Compound & Symmetry & Case & Functional & Volume [Å³/atom] & expt. \\
\hline
hexagonal gallium mononitride & P-6m2, hexagonal & - & GGA-PBEsol & 10.1 & GaN (P63mc): volume 11.52 Å³/atom (diffraction) \\
tetragonal CrNbN$_{2}$ & P4/mmm, tetragonal & +0.8% [001] uniaxial strain & MACE-MPA-0 (machine-learned potential) & 10.1 & - \\